Computed values

[AM05] Ir4PtNb (F-43m): calculated band gap = 0.00 eV
[HSE06] Ga2Co3Ge (Cmmm): net magnetic moment = 0.42 μB/atom
[r²SCAN] SrClBr (R-3m) (remark: without LO-TO splitting): highest zone-center phonon frequency = 176 cm-1
[WC] Mg3CuZn2 (P4/mmm): density of states within about 0.2 eV of the Fermi level = 0.307 states/eV per atom, Drude plasma energy (mean over directions) = 8.385 eV, Drude plasma energy (in the basal plane) = 8.330 eV, Drude plasma energy (along c) = 8.495 eV, resistivity times mean free path, ρλ (mean over directions) = 8.630 10⁻¹⁶ Ω m², resistivity times mean free path, ρλ (in the basal plane) = 8.669 10⁻¹⁶ Ω m²
[PET-OMat-S (machine-learned potential)] AlIn3Sb3As (Cm): elastic Debye temperature = 214.9 K
[PBEsol] InRb3P2 (Ibam): volume = 33.7 Å³/atom
[HSE06] TaNiCuZn (F-43m) (remark: doubtful: it includes the strain energy of another functional's geometry): formation energy = -0.10 eV/atom
[r²SCAN] Sn3Ga2Ba (P6/mmm): Drude plasma energy (mean over directions) = 6.177 eV, Drude plasma energy (in the basal plane) = 4.652 eV, Drude plasma energy (along c) = 8.436 eV, resistivity times mean free path, ρλ (mean over directions) = 13.76 10⁻¹⁶ Ω m², resistivity times mean free path, ρλ (in the basal plane) = 20.55 10⁻¹⁶ Ω m², resistivity times mean free path, ρλ (along c) = 8.282 10⁻¹⁶ Ω m²
[PBEsol] K3F2Cl (P-3m1): hole mass (harmonic mean over directions) = 2.005 m_e, shear modulus (Hill average) = 14.39 GPa, Young's modulus (Hill average) = 36.60 GPa, elastic constant C11 = 43.68 GPa, elastic constant C12 = 16.94 GPa
[vdW-DF3-opt2] In4MgCaO8 (Pm) (remark: doubtful: it relaxed to a cell whose proportions differ from the given one's by over 8%): volume = 13.7 Å³/atom
[LDA] rhombohedral barium titanium oxide: volume = 12.3 Å³/atom; vs measured: volume = 12.84 Å³/atom (diffraction)
[r²SCAN] Al5InAs3P3 (P3m1): hole mass (harmonic mean over directions) = 0.320 m_e
[SevenNet-l3i5 (machine-learned potential)] AgB (I4/mmm) (remark: without LO-TO splitting): highest zone-center phonon frequency = 1057 cm-1
[r²SCAN] Au8MnCu3 (C2/m): density = 15.86 g/cm³, mean distance to the nearest neighbour = 2.693 Å, lattice constant a = 8.173 Å, lattice constant b = 8.195 Å, lattice constant c = 6.043 Å, β of the conventional cell = 109.6 °
[PBEsol+DMFT] rhombohedral lithium metaniobate (R3c): largest lasting moment of a d shell in the paramagnet = 0.048 μB, largest instantaneous moment of a d shell = 1.359 μB
[PBEsol] RbKO2 (Imm2): volume = 20.3 Å³/atom
[HSE06] GaMo2 (I4/mmm): calculated band gap = 0.00 eV
[r2SCAN+rVV10] SnZrS2Se2 (P-3m1): lowest optical phonon at the zone centre (negative if imaginary) = 26.62 cm⁻¹
[HSE06] CuZnSr2O4 (Amm2): net magnetic moment = 0.12 μB/atom
[HISS+SOC] IrLaCa (I4mm), fixed CaLaNi cell (remark: doubtful): density of states within about 0.2 eV of the Fermi level = 0.526 states/eV per atom, mean Fermi velocity = 2.089 10⁵ m/s
[r²SCAN] SnCu2BeSe4 (I-42m), fixed BeCu2SnS4 cell: mean distance to the nearest neighbour = 2.208 Å, mean distance from the Se site to its 4 nearest neighbours = 2.291 Å
[PBEsol] In4Al2PN5 (P3m1): lowest optical phonon at the zone centre (negative if imaginary) = 38.80 cm⁻¹
[vdW-DF-cx] Mg2Zn3Al (R-3m): density of states within about 0.2 eV of the Fermi level = 0.323 states/eV per atom
[PBEsol] AlAg5 (P4/mmm), P = 1.5 GPa: calculated band gap = 0.00 eV